First-principles data

ordered K2Se2.5S0.5 [Cm, #8] / DFT-PBEsol (remark: doubtful) / static relative permittivity: 10.4
TaW [Cmmm, #65] / DFT-PBEsol / near-Fermi-level density of states (DOS, window half-width ≈ 0.2 eV): 0.714 states/eV per atom / Fermi velocity averaged over the Fermi surface: 6.664 10⁵ m/s
vulcanite CuTe [Pmmn], neutral Cu vacancy, 32-atom cell / r²SCAN+D3(BJ) / near-Fermi-level density of states (DOS, window half-width ≈ 0.4 eV): 0.406 states/eV per atom
In3ScO6 [R3, #146] / DFT-r2SCAN (remark: doubtful) / hole effective mass (harmonic mean over directions): 1.949 m₀
Al4GaAsSb4 [Cm] / LAK / cell volume per atom: 29.3 Å^3/atom
2H-WTe2 [P63/mmc] / HSE06@PBE / calculated bandgap: 1.23 eV [experimental value: WTe2 (6-layer polytype, Pmn21): band gap = 0.03 eV (film, doped, 2 layers, 10 K, ARPES)]
ordered Hf0.5Ti0.5O2(100) surface [Pmn21, #31], slab thickness = 5.8 Å / DFT-PBEsol / E_vac − E_VBM: 7.62 eV
AuPdSn2 [P-3m1] / DFT-PBE / a: 4.229 Å / unit-cell parameter c: 5.702 Å